First-principles data

Formula, Space group, System, Functional, Computed bandgap [eV], experiment
VRuIrPt, "Pmmm, orthorhombic", constrained to the VFeIrPt lattice, HSE, 0.00, -
cadmium gallium selenide (CdGa2Se4), "P-42m, tetragonal", -, WC, 1.01, CdGa2Se4 (I-4): band gap = 2.43 eV